First-principles data

Task: estimate the SevenNet-0+D3(BJ) (machine-learned potential) result for In3Al2Sb3As2 in Cm.
Answer: volume 29.7 Å³/atom

Experimentally, unstrained PbZrO3 (Amm2) has a volume of 14.36 Å³/atom (diffraction).
Task: estimate the CHGNet 0.3.0+D3(BJ) (machine-learned potential) result for PbZrO₃ in Amm2 (+0.75% uniaxial strain along [001]).
Answer: volume 15.0 Å³/atom

Q: What does PBEsol+DMFT give for MnNi₂In₃ in P4/mmm (at 6 GPa)?
A: The largest lasting moment of a d shell in the paramagnet is 2.981 μB and the largest instantaneous moment of a d shell is 3.243 μB.

In experiments on unstrained Ga0.25Al0.75As (alloy, F-43m), the smallest direct gap is 2.42 eV (300 K, Schottky barrier photoresponse).
Task: estimate the HSEsol result for GaAl3As4 in R3m (-2% biaxial strain in the (0001) plane).
Answer: calculated smallest direct gap 2.227 eV

Task: estimate the r2SCAN meta-GGA result for ordered Co₂Ge₀.₅Si₀.₅ in P4/mmm.
Answer: calculated band gap 0.00 eV

Task: estimate the DFT (PBEsol) result for MnCo2Ni9 in I4/mmm (I4/mmm order with 67% unlike pairs).
Answer: volume 10.6 Å³/atom

Q: What does DFT (PBEsol) give for PtCo2GeSi2 in Amm2?
A: The density is 8.974 g/cm³, the mean distance to the nearest neighbour is 2.344 Å, the lattice constant a is 2.610 Å, the lattice constant b is 3.565 Å, the lattice constant c is 17.57 Å and the mean distance from the Pt site to its 14 nearest neighbours is 2.945 Å.

Q: What does DFT (PBEsol) give for PdFe₁₅ in Pm-3m?
A: The density of states within about 0.4 eV of the Fermi level is 0.951 states/eV per atom, the spin polarisation near the Fermi level is 13.38 % and the largest spin moment on one atom is 2.401 μB.

Task: estimate the RPA@r2SCAN result for HgCu₅ in P4/mmm.
Answer: formation energy 0.06 eV/atom

Experimentally, unstrained Mn2B (I4/mcm) has a volume of 9.29 Å³/atom (diffraction).
Task: estimate the DFT (PBEsol) result for Mn₂B in I4/mcm (-1.5% uniaxial strain along [100]).
Answer: volume 8.5 Å³/atom

Task: estimate the DFT (PBEsol) result for CsPbCO₃H in P-6m2.
Answer: volume 17.5 Å³/atom

Task: estimate the WC result for UPt in Cmcm (+3.6% biaxial strain in the (001) plane, other dimensions held) (remark: doubtful: a label or description may not fit the structure that was computed).
Answer: largest spin moment on one atom 1.091 μB

In experiments on MnS (P63mc), the ordered moment is 5 μB (wurtzite, for Mn).
Task: estimate the BLYP result for gamma-MnS in P6₃mc (remark: not the ground state).
Answer: largest spin moment on one atom 4.262 μB

Task: estimate the DFT-LDA result for CaNiO2 in P4/mmm.
Answer: formation energy -2.32 eV/atom

Q: What does r2SCAN meta-GGA give for TaTiNb₅Pd in Immm?
A: The volume is 17.3 Å³/atom.

Q: What does r2SCAN meta-GGA give for CoNiSi₂ in Pmc2₁ (-1% biaxial strain in the (001) plane)?
A: The volume is 11.5 Å³/atom.

Q: What does MACE-MPA-0 (machine-learned potential) give for Hf₂ZrTaO₈ in Pmm2?
A: The shear modulus (Hill average) is 22.24 GPa, the Young's modulus (Hill average) is 62.84 GPa, the Poisson's ratio (Hill average) is 0.413, the longitudinal speed of sound in a polycrystal is 5.448 km/s, the transverse speed of sound in a polycrystal is 2.097 km/s and the elastic Debye temperature is 257.8 K.

Task: estimate the HSE06 hybrid DFT result for Zr₂CoPtCu₂Sn₂ in P-4m2.
Answer: volume 16.4 Å³/atom

Q: What does PET-OMat-S (machine-learned potential) give for Hf₇Mn₂ in C2/m?
A: The shear modulus (Hill average) is 48.89 GPa, the Young's modulus (Hill average) is 128.8 GPa, the Poisson's ratio (Hill average) is 0.317, the longitudinal speed of sound in a polycrystal is 3.764 km/s, the transverse speed of sound in a polycrystal is 1.949 km/s and the elastic Debye temperature is 241.4 K.

Task: estimate the r2SCAN+D3(BJ) result for Ga₅H₉ in I4mm (at 2 GPa).
Answer: median energy of the optical transitions 5.047 eV

Q: What does DFT (PBEsol) give for FeCo₄Ni₈ in C2/m (at 2 GPa)?
A: The volume is 10.4 Å³/atom.

Q: What does WC give for Ti₄AuHgC₂ in P-6m2 (remark: doubtful: it includes the strain energy of another functional's geometry)?
A: The formation energy is -0.68 eV/atom.

Task: estimate the MS0 result for RhCu₂Al₄ in Cmmm.
Answer: volume 14.1 Å³/atom

Task: estimate the r2SCAN meta-GGA result for Ir₂CoAl₃ in P4/mmm.
Answer: volume 12.8 Å³/atom

Task: estimate the DFT (PBEsol) result for MnCo in Pnma.
Answer: calculated band gap 0.00 eV

Task: estimate the TASK result for CdHg3S4 in P-43m.
Answer: electron effective mass 0.10 m_e

Q: What does M06-2X give for AlBiTe in Pnma (on the lattice of InBiTe)?
A: The calculated band gap is 3.14 eV.

Task: estimate the r2SCAN meta-GGA result for ordered ScCo₂Sn₀.₅Ge₀.₅ in P4/nmm.
Answer: bulk modulus 152 GPa

Q: What does OFR2 give for Fe₃Al₂ in Fdd2 (-2.4% biaxial strain in the (010) plane)?
A: The spin polarisation near the Fermi level is -30.15 % and the largest spin moment on one atom is 2.143 μB.

Q: What does rev-vdW-DF2 give for NbMoS₄ in R3m (at 3 GPa) (remark: doubtful: the average over energy may be far from the value at the Fermi level itself, and can even change the other way)?
A: The density of states within about 0.2 eV of the Fermi level is 0.429 states/eV per atom.

Q: What does r2SCAN meta-GGA give for Ni6Au2SnPb11 in Pm?
A: The density of states within about 0.4 eV of the Fermi level is 0.469 states/eV per atom.

Task: estimate the HSE06 hybrid DFT result for Pt₂ZnGe₂ in P-3m1 (at 8 GPa).
Answer: density of states within about 0.2 eV of the Fermi level 0.213 states/eV per atom